Simulation summary

Calculations on the (001) surface of CoCu3Sn6 [P21/c] (18.2 Å film) with LDA yield a density of states N(E) averaged over approximately E<sub>F</sub> ± 0.2 eV of 0.477 states/eV per atom. Calculations on the (010) surface of ScHf5C6 [C2/m] (9.8 Å film) with r²SCAN yield a density of states N(E) averaged over approximately E<sub>F</sub> ± 0.2 eV of 0.349 states/eV per atom. With r²SCAN, we obtain for potassium on the calcium site in calcium copper oxide CaCu<sub>2</sub>O<sub>3</sub> [#59] (1 out of 8) a cell length a of 3.969 Å, a lattice parameter b of 10.65 Å, a unit-cell edge length c of 3.502 Å, a mean distance between the dopant and its 6 nearest neighbours of 2.680 Å and a change in average atomic volume of 1.481 %. Calculations on a neutral missing calcium atom in CaScAu<sub>4</sub>Al<sub>2</sub> intermetallic [#166] (32 atoms/cell) with r²SCAN+SOC yield a density of states N(E) averaged over approximately E<sub>F</sub> ± 0.4 eV of 0.427 states/eV per atom. With AM05, we obtain for gallium on the silicon site (10-fold site) in cobalt gold silicide Co<sub>2</sub>AuSi<sub>4</sub> [#166] (1 out of 16) a density of states N(E) averaged over approximately E<sub>F</sub> ± 0.4 eV of 0.396 states/eV per atom. With GGA-PBEsol, we obtain for the (0001) surface plane of lanthanum cobalt antimonide La<sub>3</sub>Co<sub>3</sub>Sb [#176] (6.4 Å slab) a work function Φ of 3.03 eV. Calculations on a neutral tin-on-selenium antisite defect (site 2 of 4) in Pb<sub>4</sub>Se<sub>4</sub>SnTe [#8] (30 atoms/cell) with HSE yield a calculated max. energy gap near E<sub>F</sub> of 0.220 eV and a calculated E<sub>LUMO</sub> − E<sub>HOMO</sub> of 0.000 eV. Measurements on undoped Pb4Se4SnTe (alloy, Fm-3m) find a band gap of 0.14 eV (300 K, handbook value). With GGA-PBEsol, we obtain for the iron arsenide Fe<sub>3</sub>As [#221] a ν (Hill average) of 0.328. With PET-MAD-S 1.6+D3(BJ) (machine-learned potential), we obtain for Cu4Hg2Si2Te7S [P1] a polycrystalline shear wave velocity of 1.763 km/s and a Debye temperature from elastic wave velocities of 197.5 K. Calculations on an Ag<sub>2</sub>BaSe<sub>2</sub>SiTe<sub>2</sub>(100) slab [#5] (7.3 Å slab) with vdW-DF-cx yield an ionization potential (IP) of 5.28 eV. Calculations on the tantalum vanadium sulfide TaV<sub>4</sub>S<sub>8</sub> [#12] with AM05 yield a density of states N(E) averaged over approximately E<sub>F</sub> ± 0.4 eV of 0.845 states/eV per atom, a spin polarization near E<sub>F</sub> of 15.65 % and a largest single-site spin moment (m<sub>max</sub>) of 1.159 μ_B. Calculations on LaPt2ZnSi [P4/nmm] with r²SCAN yield a mean atomic volume of 18.8 Å^3/atom. Calculations on SrPdIn intermetallic [#189] with PET-MAD-S 1.6 (machine-learned potential) yield a mean atomic volume of 24.7 Å^3/atom. With GGA-PBEsol, we obtain for the (100) surface of Mg2Au3Ag3 [Immm] (9.6 Å film) a work function Φ of 4.43 eV. Calculations on magnesium on the zinc site in cubic O<sub>2</sub>Zn (dopant: Mg, 6.25%) with HSE yield a cell length a of 4.882 Å, a mean distance between the dopant and its 6 nearest neighbours of 2.088 Å and a change in average atomic volume of -0.186 %. Calculations on rhenium on the iron site in FeGa<sub>3</sub> intermetallic [#136] (1 out of 8) with GGA-PBEsol yield a net magnetic moment of the simulation cell (spin only) of 0.928 μ_B and a largest single-site spin moment (m<sub>max</sub>) of 0.635 μ_B. Calculations on the (110) surface plane of rhodium platinum germanide RhPtGe [#216] (4.1 Å slab) with r²SCAN yield an avg. NN distance r<sub>NN</sub> of 2.493 Å, a z<sub>max</sub> − z<sub>min</sub> of the slab's atomic positions of 2.215 Å and a closest atom–atom distance of 2.491 Å. Calculations on the (11-20) surface plane of FePt<sub>2</sub>Au intermetallic [#166] (8.3 Å slab) with r²SCAN yield a γ<sub>surf</sub> of 1.80 J/m^2. Calculations on a neutral missing aluminum atom in Ti<sub>4</sub>Al<sub>3</sub> intermetallic [#65] (28 atoms/cell) with GGA-PBEsol yield a density of states N(E) averaged over approximately E<sub>F</sub> ± 0.4 eV of 0.782 states/eV per atom. With HSE, we obtain for S substituting for N (next to 4 Hf, 1 Mo and 1 Ti) in Hf2TiMoN2 [Amm2] (1 in 8) a substitutional energy of 2.36 eV. Calculations on gold on the silver site in silver copper iron oxide AgCuFe<sub>2</sub>O<sub>4</sub> [#187] (1 out of 4) with r²SCAN+rVV10 (remark: doubtful: it includes the strain energy of another functional's geometry) yield a substitutional energy of 0.11 eV. With r²SCAN, we obtain for Mg<sub>2</sub>CuPt<sub>11</sub>Ga<sub>2</sub> intermetallic [#8] (dopants close together) a density of states N(E) averaged over approximately E<sub>F</sub> ± 0.4 eV of 0.617 states/eV per atom and a pair association energy (negative favors association) of -0.191 eV. With optB88-vdW, we obtain for the (010) surface plane of barium zinc oxide BaZnO<sub>2</sub> [#33] (11.0 Å slab) an ionization potential (IP) of 3.87 eV. Calculations on Br<sub>2</sub>Cl<sub>4</sub>Rb<sub>2</sub>Ru [#139] with r²SCAN+SOC (remark: doubtful: the run may have ended in a false, metastable or unconverged electronic or spin state) yield a calculated band gap of 0.00 eV.